Crystal & Symmetry & System & Theory & Remark & Result & experiment \\
\hline
GeSb2S4 & - & sheet & r²SCAN+rVV10 & doubtful & ionisation energy 5.2 eV & - \\
HfZrTi2O8 & Pmmm, no. 47 & +2% equibiaxial strain in (001), other strain components zero & DFT-r2SCAN & - & harmonic mean of the directional hole effective masses 2.299 m0; strain energy 17.10 meV atom⁻¹; average in-plane stress (tensile positive) 11.23 GPa & - \\
NaCuHfSe3 & Pnma, no. 62 & uniaxial [001] strain of +2.4% & DFT-PBEsol & - & strain energy 3.254 meV atom⁻¹; uniaxial stress (tension positive) 2.035 GPa & - \\
NaRbNbSe2 & P3m1, no. 156 & - & DFT-PBE & - & volume 28 Å3/atom & - \\
Li2N2S3O3 & C2, no. 5 & uniaxial [100] strain of +1% & DFT-r2SCAN & doubtful & harmonic mean of the directional hole effective masses 2.001 m0 & - \\
VPt2Se4Te2 & P-3m1, no. 164 & P = 4 GPa & PBE+D3(BJ) & - & calculated bandgap 0.0 eV & - \\
Cd5Hg3S7Se & R3m, no. 160 & uniaxial [0001] strain of +4.5% & DFT-PBE & - & mean transverse normal strain -1.275 % & - \\
Na3BiSe3 & P213, no. 198 & - & DFT-PBE & - & harmonic mean of the directional hole effective masses 1.653 m0 & - \\
In2Ga5As7 & P1, no. 1 & +1.2% biaxial strain parallel to (100) & DFT-PBE & doubtful: it relaxed to a cell whose proportions differ from the given one's by over 8% & volume 26 Å3/atom & - \\
VCr2O6 & Cmmm, no. 65 & - & DFT-r2SCAN & - & electronic DOS in a window of about ±0.4 eV centered on the Fermi energy 0.282 states/eV per atom; spin polarization near EF 98.43 %; highest spin magnetic moment among all atomic sites 2.435 Bohr magnetons & - \\
Sn2PtSSe5 & - & sheet, under an in-plane biaxial strain of +4.5% & DFT-PBEsol & - & average nearest-neighbor distance ⟨dNN⟩ 2.595 Å; vertical distance between the top and bottom atoms 3.100 Å; d_min(Pt–first shell) 2.462 Å; longest Pt bond length in the first coordination shell 2.532 Å & - \\
MnPtAl4 & I422, no. 97 & lattice fixed to that of MnCuAl4 & optB88-vdW & doubtful & spin polarization near EF 10.86 % & - \\
Ti4TaGa4Al & C2/m & +1% uniaxial strain along [001] & DFT-PBE & - & electronic DOS in a window of about ±0.2 eV centered on the Fermi energy 0.671 states/eV per atom; strain energy 0.601 meV atom⁻¹; uniaxial stress (tension positive) 1.486 GPa & - \\
Bi2Sb2Se3Te3 & Pm, no. 6 & - & PBE+D3(BJ) & - & length of lattice vector a 7.285 Å; length of lattice vector b 4.201 Å; lattice parameter c 10.14 Å; mass density 7.066 g cm⁻³; average nearest-neighbor distance ⟨dNN⟩ 2.910 Å; lattice parameter β (conventional cell) 104.0 degrees & - \\
platinum disulfide (PtS2) & - & sheet & PET-MAD-S 1.6+D3(BJ) (machine-learned potential) & without LO-TO splitting & top zone-centre optical mode 322 cm-1 & - \\
WSiC2 & P3m1 & - & LAK & - & electronic DOS in a window of about ±0.4 eV centered on the Fermi energy 0.336 states/eV per atom & - \\
ordered InP0.2Sb0.8 & R3m, no. 160 & - & PET-OMat-S (machine-learned potential) & - & bulk modulus B0 40 GPa & - \\
PbSn & F222, no. 22 & +0.5% biaxial strain parallel to (100) & DFT-PBEsol & - & length of lattice vector a 3.197 Å; length of lattice vector b 8.493 Å; lattice parameter c 43.21 Å; mass density 9.228 g cm⁻³; average nearest-neighbor distance ⟨dNN⟩ 3.104 Å; d_min(Pb–first shell) 3.114 Å & - \\
wurtzite InAs & P63mc & - & PET-OMat-S+D3(BJ) (machine-learned potential) & - & volume 29 Å3/atom & InAs (F-43m): volume = 27.79 Å³/atom (diffraction) \\
AuAg2Sb3 & Amm2 & - & DFT (LDA) & - & mass density 9.885 g cm⁻³; average nearest-neighbor distance ⟨dNN⟩ 2.873 Å; length of lattice vector a 4.048 Å; length of lattice vector b 3.888 Å; lattice parameter c 16.61 Å; mean Sb-site bond distance (CN = 12) 3.234 Å & - \\
ordered Mg0.4Hg0.6O & Imm2, no. 44 & - & SevenNet-l3i5 (machine-learned potential) & without LO-TO splitting & top zone-centre optical mode 486 cm-1 & - \\
Sr2PbZrO6 & Fm-3m, no. 225 & - & HSE06@PBE & - & calculated bandgap 4.4 eV & - \\
Ba3ZrHf2O9 & P4/mmm, no. 123 & - & DFT-r2SCAN & - & elastic modulus C33 332.8 GPa; elastic modulus C44 96.22 GPa & - \\
ordered NbAs0.5P0.5 & Imm2, no. 44 & - & optB88-vdW & doubtful & electronic DOS in a window of about ±0.2 eV centered on the Fermi energy 0.184 states/eV per atom; ⟨vF⟩ 3.028 10⁵ m/s & - \\